r2SCAN run on CsLiS (space group P213) finished: magnetic moment = 0.0 Bohr magnetons per atom
PBE run on Rh3As2 (space group P-4m2) finished: E_f = -0.4 eV atom⁻¹
r2SCAN+U run on dicalcium ferrite (Ca2Fe2O5) (space group P21/m) finished: theoretical smallest direct gap = 2.06 eV
PBE run on PaUMo2B6 (space group P-6m2) finished: atomic volume = 12 Å^3/atom
r2SCAN run on LaPtSn (space group Imm2) finished: atomic volume = 25 Å^3/atom; vs experimental value: LaPtSn (Pnma): volume 23.63 Å³/atom (diffraction)
HSE06 run on CsLi2CuS2 (space group I4/mmm) finished: theoretical smallest direct gap = 3.88 eV
r2SCAN run on BeAlB (space group F-43m) finished: E_f = -0.1 eV atom⁻¹
PBE run on Sn2SiO6 (space group P42/mnm) finished: shear modulus = 107.2 GPa, elastic modulus = 273 GPa
HSE06 run on RbAu2NbTe4 (space group P2) finished: theoretical band-gap energy = 1.1 eV
r2SCAN run on L10 TiRh finished: atomic volume = 15 Å^3/atom; vs experimental value: volume 14.60 Å³/atom (diffraction)
r2SCAN+U run on cobalt silicofluoride (CoSiF6) (space group P312) finished: highest magnetic moment on any atom = 2.68 μB, μ_0M_s = 0.00 T, lowest energy among non-FM spin configurations, referenced to FM = -1 meV per magnetic atom
HSEsol run on MgCd2WO6 (space group R3) finished: magnetic moment = 0.0 Bohr magnetons per atom